First-principles data

Formula, Symmetry, System, Method, Remark, Calculated VBM–CBM gap [eV], lab value
LuO6PrTe, "I4, tetragonal", -, r2SCAN0, 4f levels left out, 6.4, -
Nb2O9V4, "P-3c1, trigonal", -, r2SCAN+U, -, 0.8, -
KTe2Y, "R-3m, rhombohedral", -, HSE, -, 2.0, -
HNa3Te, "Pnma, orthorhombic", -, r²SCAN, -, 3.0, -
Ba3SrO4, Pm-3m, -, HSE, -, 3.4, -
Sb5Te4, "P-3m1, trigonal", -, r²SCAN, -, 0.0, -
InBi, Fm-3m, -, r²SCAN, -, 0.0, -
B10Ho2Ni, "Pbam, orthorhombic", -, r²SCAN, 4f levels left out, 0.0, -
F4LuRb, "P21/c, monoclinic", -, HSE, -, 8.8, -
F2O, "Aea2, orthorhombic", -, r2SCANh, -, 5.2, -
GeO2, "Pbcn, orthorhombic", -, HSE, -, 4.1, "GeO2 (rutile, P42/mnm): band gap = 4.68 eV (10 K, optical absorption)"
Ag2BeO4Si, "I-4, tetragonal", -, r²SCAN, -, 1.5, -
MgO8Ti5, "F-43m, cubic", -, r²SCAN, -, 0.1, -
BPt, "P63/mmc, hexagonal", -, r²SCAN, -, 0.0, -
GeOsSi, "Cmce, orthorhombic", -, r²SCAN, -, 0.1, -
ordered GeTe0.875Se0.125, "R3m, rhombohedral", -, HSE, -, 0.6, -
pyrochlore Dy2Ge2O7, -, -, HSE, 4f levels left out, 5.2, -
BiGeLiS4, "P4/nnc, tetragonal", -, DD-RSH-CAM with spin-orbit coupling, -, 2.1, -
GaNOZn, "P3m1, trigonal", -, HSE, -, 2.4, -
BO, "P21/c, monoclinic", -, r²SCAN, -, 3.4, -
MoS2SeTeTi, "P-3m1, trigonal", -, rev-vdW-DF2, -, 0.0, -
Al2AuInLi2Pd2Ti3, "P3m1, trigonal", -, B3LYP, -, 0.0, -
ClOSb, "R-3, rhombohedral", -, r2SCAN+rVV10, -, 3.5, -
ordered LuI0.5Br2.5, "R3m, rhombohedral", -, HSE, -, 4.8, -
InO, "I4/mmm, tetragonal", start: r²SCAN, GW (G0W0@r2SCAN), -, 1.9, -
CsAuI2, P63/mmc, -, HSE06+D3, -, 2.4, -
Al3As2CuTe2, "P-4m2, tetragonal", -, HSE, -, 1.6, -
α-INTi, "Pmmn, orthorhombic", -, rev-vdW-DF2, -, 0.0, -
AgCs2NbTe4, "P-1, triclinic", -, HSE, -, 1.6, -
Na3Li3Lu4O9, R3m, -, HSE, -, 3.0, -
CuF2O2Rb3, "Cmcm, orthorhombic", -, r2SCAN+rVV10, -, 1.4, -
CaLuCuZn3As4, P3m1, -, HSE, -, 0.7, -